Calculations on ZB GaAs with PBEsol on HSE06 bands+SOC yield an isotropically averaged electron mobility μ_e at 300 K of 9341 cm²/(V s), a μ_n (∥ stress, 300 K) of 9341 cm²/(V s), a mean transverse electron mobility (⊥ to the loading axis, 300 K) of 9341 cm²/(V s), a μ_h (300 K, directional average) of 417.1 cm²/(V s), a 300 K mobility of holes in the loading direction of 417.1 cm²/(V s) and a μ_p (⊥ stress, avg., 300 K) of 417.1 cm²/(V s). When it is measured, the electron mobility is 8500 cm²/(V s) (300 K, handbook's upper value for pure samples) and the hole mobility is 400 cm²/(V s) (300 K, handbook's upper value for pure samples).
With r²SCAN+D3(BJ)-ATM, we obtain for ε-Au3In (uniaxial strain ε = -3% along [001]) an average volume per atom of 18.2 Å^3/atom. Measurements on unstrained Au3In (Pmmn) find a volume of 17.98 Å³/atom (diffraction).
With MACE-MPA-0 (machine-learned potential), we obtain for trigonal cadmium mercury zinc oxide (Cd2HgZn3O6) (space group P3m1, #156) (with the lattice vectors of Mg2HgZn3O6) a minimum optical phonon frequency ω_min at the Γ point (imaginary modes negative) of -41.22 cm⁻¹.
With PBEsol, we obtain for tetragonal tungsten palladium silicide (W4PdSi5) (space group P4/mmm, #123) a single-crystal elastic constant C33 of 323.1 GPa, a single-crystal elastic constant C44 of 28.35 GPa, a ν (Hill average) of 0.407, a polycrystalline P-wave velocity of 4.948 km/s, a polycrystalline shear wave velocity of 1.960 km/s and a θ_D from the mean sound velocity of 275.1 K.
Calculations on orthorhombic Ga5Sb3Te3 (space group Pmm2, #25) with LAK (remark: doubtful: it includes the strain energy of another functional's geometry) yield a formation energy of -0.33 eV/atom.
Calculations on RbAgBr2 (space group R-3m) with BEEF-vdW yield an average volume per atom of 33.9 Å^3/atom.
Calculations on Cu2SiSe3 (space group Imm2) with PBEsol yield a minimum optical phonon frequency ω_min at the Γ point (imaginary modes negative) of 51.74 cm⁻¹.
With PBEsol, we obtain for orthorhombic Rb2Cu2OSe (space group Amm2, #38) (remark: without LO-TO splitting) a highest-frequency Γ mode without LO–TO splitting of 602 cm⁻¹.